compound & space group & method & cell volume per atom [Å³/atom] & experiment \\
\hline
tetragonal GeC3 & P-4m2, no. 115 & GFN1-xTB (tight binding) & 8.6 & - \\
cubic Ta-Fe compound TaFe & Pm-3m, no. 221 & RPBE & 14.8 & - \\
orthorhombic strontium chloride (SrCl2) & Pnnm, no. 58 & GGA-PBEsol & 32.6 & SrCl2 (Fm-3m): volume = 28.30 Å³/atom (diffraction) \\
tetragonal ordered Cd0.2Hg0.8Te & I-4m2, no. 119 & SevenNet-l3i5 (machine-learned potential) & 36.8 & - \\
tetragonal strontium gold oxide SrAu2O4 & I41/a, no. 88 & PBE+D3 & 14.5 & volume = 13.88 Å³/atom (diffraction) \\
trigonal ordered Al0.75In0.25GaO3 & P-3m1, no. 164 & MACE-MPA-0 (machine-learned potential) & 10.6 & - \\
PbSiGe2 & R3m & PET-OMAD-S (machine-learned potential) & 26.1 & - \\
AlF3 & Pm-3m & GGA-PBEsol & 11.7 & AlF3 (R-3c): volume = 10.92 Å³/atom (diffraction) \\
rhombohedral ordered KO3Br0.5Cl0.5 & R3m, no. 160 & SevenNet-0 (machine-learned potential) & 18.6 & - \\
orthorhombic Hf3SiO8 & Immm, no. 71 & GGA-PBEsol & 11.3 & - \\
rhombohedral cobalt iridium nickel silicide CoIrNi2Si8 & R-3m, no. 166 & MACE-MPA-0 (machine-learned potential) & 13.8 & - \\
cubic Sc3BSn & Pm-3m, no. 221 & r²SCAN & 20.2 & volume = 19.10 Å³/atom (diffraction) \\
monoclinic ordered SnS1.5Te0.5 & Pm, no. 6 & PBE+D3(BJ) & 24.7 & - \\
rhombohedral ordered In0.4Ga0.6P & R3m, no. 160 & GGA-PBEsol & 22.2 & - \\
hexagonal Pd6GeSi2 & P-62m, no. 189 & GGA-PBEsol & 14.2 & - \\
cubic ReSTe & F-43m, no. 216 & GGA-PBE & 22.0 & volume = 21.19 Å³/atom (diffraction) \\
orthorhombic lead zirconate (PbZrO3) & Amm2, no. 38 & GGA-PBEsol & 14.5 & volume = 14.36 Å³/atom (diffraction) \\
trigonal Na-Li compound Na2Li & P-3m1, no. 164 & GGA-PBEsol & 30.9 & - \\
rhombohedral scandium bismuth aluminum oxide ScBi2AlO6 & R3, no. 146 & GGA-PBE & 13.4 & - \\
ferroelectric LiTaO3 & R3c & PET-OMat-S (machine-learned potential) & 10.8 & volume = 10.57 Å³/atom (293 K, diffraction) \\
Ag8OF3 & P-3m1 & BLYP & 16.3 & - \\
monoclinic ordered Ge0.25Si0.75 & C2/m, no. 12 & GFN1-xTB (tight binding) & 22.5 & - \\
rhombohedral HfSi2N4 & R3m, no. 160 & GGA-PBEsol & 10.1 & - \\
orthorhombic cesium lanthanum zinc telluride CsLaZnTe3 & Cmcm, no. 63 & GGA-PBE & 40.5 & volume = 37.97 Å³/atom (153 K, diffraction) \\
monoclinic Pt-Pd compound Pt3Pd2 & C2/m, no. 12 & EAM (force field) & 14.8 & - \\
tetragonal Th-Al compound Th2Al & I4/mcm, no. 140 & GGA-PBEsol & 27.0 & - \\
monoclinic Pt-Au compound Pt3Au & C2/c, no. 15 & GGA-PBEsol & 15.4 & - \\
Pb2SnSeTe2 & Imm2 & GGA-PBEsol & 30.9 & - \\
Co & Fm-3m & GGA-PBEsol & 10.4 & volume = 11.13 Å³/atom (291 K, diffraction) \\
rocksalt aluminum arsenide & Fm-3m, no. 225 & PET-OMAD-S (machine-learned potential) & 18.0 & AlAs (F-43m): volume = 22.67 Å³/atom (diffraction) \\
α-titanium & P63/mmc, no. 194 & MACE-MPA-0 (machine-learned potential) & 17.3 & volume = 17.66 Å³/atom (diffraction) \\
orthorhombic ordered Hf0.5Ti0.5SnO4 & Imm2, no. 44 & MACE-MPA-0+D3(BJ) (machine-learned potential) & 12.0 & - \\